Compound	Space group	Case	Method	Remark	Result	experiment
BiTeI	No. 156	two-dimensional structure, 2-layer stack	r2SCAN+rVV10	doubtful	VBM depth below vacuum 5.4 eV	-
NbMo₂CrN₄	No. 187	Fe_Cr, 1 out of 4	DFT-PBEsol	doubtful	spin polarization near the Fermi level 11.58 %	-
CdHfCl₆	No. 146	two-dimensional structure, 2-layer stack	PBE+D3(BJ)	doubtful: the reference from which the result counts may be unsound	electron affinity (EA) 4.3 eV	-
ZnO	P42/mnm	(100) surface, 8.3 Å film	DFT (LDA)	-	surface formation energy 1.1 J/m^2	-
ordered Si₀.₅Ge₀.₅	No. 186	neutral v_Ge (site 2 of 2), 32-atom cell, Si-rich growth conditions	MS2	doubtful: it includes the strain energy of another functional's geometry	formation energy E_f 2.9 eV	-
MoTe2	P21/m	sheet, 1 layer	DFT (LDA)	doubtful: it includes the strain energy of another functional's geometry	formation energy -0.2 eV per atom	-
B27 TiSi (010)	-	7.2-Å-thick slab	DFT (LDA)	-	surface formation energy 2.3 J/m^2	-
CdZrSb₂	No. 156	-	PET-MAD-S 1.6 (machine-learned potential)	-	G_VRH 13.73 GPa; Young's modulus (Voigt–Reuss–Hill average) 37.05 GPa; single-crystal elastic constant C11 66.33 GPa; single-crystal elastic constant C12 44.25 GPa; single-crystal elastic constant C13 25.38 GPa; single-crystal elastic constant C33 53.74 GPa	-
MgZn₂Al₂Si₃N₈	No. 6	-	DFT-PBEsol	-	atomic volume 10 Å^3/atom	-
Mg₂CdZnO₄ (010)	No. 38	16.0-Å-thick slab	DFT-PBE	-	electron affinity (EA) 4.6 eV	-
ordered Ge₀.₃₇₅Si₀.₆₂₅	No. 6	As_Si (site 1 of 5), 5% As doping	DFT-PBEsol	-	unit-cell edge length a 6.770 Å; unit-cell edge length b 3.915 Å; length of lattice vector c 6.762 Å; average distance from the impurity site to the 4 nearest atoms 2.468 Å; volumetric strain based on volume per atom 0.288 %	-
beta-Si₃N₄	No. 176	Sb_Si, 1 out of 12	PBEsol0	doubtful	total spin moment per cell 0.000 Bohr magnetons; maximum spin magnetic moment on a single atom 0.000 Bohr magnetons	-
Ge₃N₄	No. 220	-	DFT-r2SCAN	-	theoretical Vickers hardness (Hv, empirical model) 16.91 GPa; longitudinal acoustic velocity (polycrystalline average) 7.851 km/s; polycrystalline shear wave velocity 4.405 km/s; elastic-constant Debye temperature TD 651.2 K	Ge3N4 (Fd-3m): Vickers hardness 28 GPa (load 1 N)
Zr₆CO	No. 149	-	DFT-r2SCAN	-	mass per unit volume 6.411 g/cm3; mean nearest-neighbor separation 2.279 Å; unit-cell edge length a 5.691 Å; length of lattice vector c 5.313 Å; mean bond length at the O site for 6-fold coordination 2.295 Å; mean bond length at the C site for 6-fold coordination 2.276 Å	-
Nb₂MoWS₄Se₄	No. 6	-	MACE-MPA-0 (machine-learned potential)	doubtful: it includes the strain energy of another functional's geometry	formation energy referenced to the Pm phases of NbWS₂Se₂ and NbMoS₂Se₂ 0.917 meV/atom	-
PtS	No. 131	-	PET-OMat-S (machine-learned potential)	-	atomic volume 19 Å^3/atom	volume 18.36 Å³/atom (diffraction)
FeI2	P-3m1	-	DFT-HSE06	-	maximum spin magnetic moment on a single atom 3.571 Bohr magnetons	ordered moment 3.7 μB (for Fe)
MoWP₂O₁₀	No. 99	-	DFT-r2SCAN	-	mass per unit volume 5.189 g/cm3; mean nearest-neighbor separation 1.630 Å; unit-cell edge length a 6.475 Å; length of lattice vector c 3.829 Å; mean shortest distance from Mo to any other atom 1.911 Å; mean shortest distance from W to any other atom 1.887 Å	-
Sn₂SiGeO₈	No. 71	-	rigid-ion Morse (force field)	-	polycrystalline shear wave velocity 4.560 km/s; elastic-constant Debye temperature TD 694.0 K	-
BiSbSeTe₂	No. 10	two-dimensional structure, layer number N = 1	DFT-r2SCAN	-	VBM depth below vacuum 5.3 eV	-
CuPt-ordered Ga₀.₅Al₀.₅As (112̄0)	No. 160	8.1-Å-thick slab	PBE+D3	-	computed bandgap energy 1.1 eV	-
Mg₂HfSnO₆	No. 146	-	DFT-PBEsol	-	direction-averaged optical dielectric constant 4.027; direction-averaged n(0) 2.007; birefringence (ne − no) -0.018	-
AlTaO₄	No. 12	-	DFT-PBE	-	computed bandgap energy 4.2 eV	-
ordered Mg₀.₆Zn₀.₄O (001)	No. 71	7.5-Å-thick slab	PBEsol+D3(BJ)	-	VBM depth below vacuum 4.1 eV	-
HfCr2	P63/mmc	neutral Hf vacancy, 36-atom cell	DFT-PBEsol	-	near-Fermi-level density of states (DOS, window half-width ≈ 0.4 eV) 1.054 states/eV per atom	-
Ti₂NbCN₂	No. 156	Se_C, 1 out of 4	DFT-r2SCAN	-	near-Fermi-level density of states (DOS, window half-width ≈ 0.4 eV) 0.420 states/eV per atom	-
half-Heusler TiNiSn	F-43m	-	DFT-PBE	-	computed maximum bandgap in the neighbourhood of the Fermi energy 0.430 eV; computed energy gap between occupied and unoccupied states 0.430 eV	-
Heusler ZrCo₂Sn (110)	-	6.6-Å-thick slab	r2SCAN+rVV10	doubtful: it includes the strain energy of another functional's geometry	surface formation energy 2.2 J/m^2	-
HfWN₂	No. 187	Cl_N, 1 out of 18	DFT-PBEsol	-	substitution energy 4.9 eV	-
LiPd₂Sn (110)	No. 225	4.5-Å-thick slab	DFT-PBE	-	surface formation energy 0.8 J/m^2	-
HfSnSe2Te2	Pm	neutral Sn-on-Te antisite (next to 2 Hf and 1 Sn), 24-atom cell	rev-vdW-DF2	doubtful: the average over energy may be far from the value at the Fermi level itself, and can even change the other way	near-Fermi-level density of states (DOS, window half-width ≈ 0.4 eV) 0.229 states/eV per atom	-
antifluorite K2O	Fm-3m	(110) surface, 6.7 Å film	PBE+D3(BJ)	doubtful: it includes the strain energy of another functional's geometry	surface formation energy 0.5 J/m^2	-